DFT results

crystal & space group & case & method & remark & result & experimental value \\
\hline
ordered Mg₀.₅Zn₀.₅S & R3m & - & mTASK & - & calculated direct gap E_g,dir 4.498 eV & - \\
MgS & P3m1 & - & r²SCAN & - & calculated direct gap E_g,dir 4.141 eV & - \\
C₄H₆N₂Te₂Ge & Pmmn & P = 2 GPa & r2SCAN+D3(BJ) & - & calculated direct gap E_g,dir 2.350 eV & - \\
Zn₂SnPbW₂O₁₂ & P-3 & in the Zn₂SnGeW₂O₁₂ lattice & LDA & - & calculated direct gap E_g,dir 1.838 eV & - \\
SrSc₂HfO₆ & P4/mmm & - & GW (G0W0 from PBEsol) & - & calculated direct gap E_g,dir 2.835 eV & - \\
LuSF & R-3m & sheared by +3.38% between the [0001] and [11-20] axes & HSE06 & - & calculated direct gap E_g,dir 4.284 eV; hole eff. mass (directional harmonic avg.) 0.537 m₀ & - \\
C6H8N3O5Re & P-1 & - & OFR2 & - & calculated direct gap E_g,dir 3.330 eV & - \\
Mg₃P₂O₈ & Cmce & biaxially strained by +2% in the (001) plane & HSE06 & - & calculated direct gap E_g,dir 7.211 eV & - \\
CdAl4P4Se & R3m & - & HSE06 & - & calculated direct gap E_g,dir 3.122 eV & - \\
ordered Hf₀.₇₅Ti₀.₂₅S₂ & - & ultrathin sheet & HISS & - & calculated direct gap E_g,dir 1.992 eV & - \\
SrCaSn₂O₆ & P4/mmm & - & DD-PBE0 & - & calculated direct gap E_g,dir 3.940 eV; median optical excitation energy 11.18 eV & - \\
Ba₃ZrTi₂O₉ & Pmm2 & biaxially strained by +3% in the (010) plane & HSE06 & - & calculated direct gap E_g,dir 4.090 eV & - \\
CdBiO₂F & P2₁/m & - & MVS & - & calculated direct gap E_g,dir 3.409 eV & - \\
CuBC4N4 & P-43m & -2% biaxial strain in the (110) plane & B3LYP & doubtful: the step to a band edge, which was taken from another method's bands, may not hold here & calculated direct gap E_g,dir 5.258 eV & - \\
Pb₃Cd₂S₅ & I4/mmm & biaxially strained by +1.5% in the (100) plane & GGA-PBEsol & - & calculated direct gap E_g,dir 0.533 eV & - \\
Sn₃Cl₂Br₄ & P-3m1 & - & HSE12s & - & calculated direct gap E_g,dir 2.929 eV; median optical excitation energy 5.988 eV & - \\
AgGaSTe & Ima2 & P = 4.5 GPa & HISS+SOC & - & calculated direct gap E_g,dir 1.649 eV; hole eff. mass (directional harmonic avg.) 0.623 m₀ & - \\
GeBi₂S₂Te₂ & Pmm2 & P = 1 GPa & HSE06 & doubtful: the gap is so narrow that the bands may be crossed or inverted & calculated direct gap E_g,dir 0.147 eV & - \\
Cu2HgSnSTe3 & Cm & +1% uniaxial strain along [010] & HSE06 & doubtful & calculated direct gap E_g,dir 0.404 eV & - \\
ordered Zr₀.₇₅Ti₀.₂₅O₂ & P-43m & P = 5 GPa & GGA-PBEsol & - & calculated direct gap E_g,dir 3.454 eV & - \\
C₆H₈N₁₀O₁₀ & P-1 & P = 1.5 GPa & rMS-RPBEl & - & calculated direct gap E_g,dir 2.566 eV & - \\
fcc argon & Fm-3m & - & HSE06+D3 & - & calculated direct gap E_g,dir 10.18 eV; hole eff. mass (directional harmonic avg.) 3.471 m₀; G_VRH 1.06 GPa; Young's modulus (Voigt–Reuss–Hill average) 2.38 GPa; second-order elastic constant C11 1.86 GPa; second-order elastic constant C12 0.62 GPa & band gap 14.2 eV (exciton series limit in absorption and reflection), shear modulus 1 GPa (solid, 76.8 K, Hill average of single-crystal elastic constants), Young's modulus 2.6 GPa (solid, 76.8 K, Hill average of single-crystal elastic constants), C11 2.77 GPa (solid, single crystal, 80 K), C12 1.37 GPa (solid, single crystal, 80 K) \\
Sr₂CdF₆ & Cmce & - & GW (G0W0 from r2SCAN) & - & calculated direct gap E_g,dir 7.917 eV & - \\
ZnZrF₆ (zinc fluorozirconate) & P-31c & in the ZnTiF₆ lattice & HSE06 & - & calculated direct gap E_g,dir 8.374 eV & - \\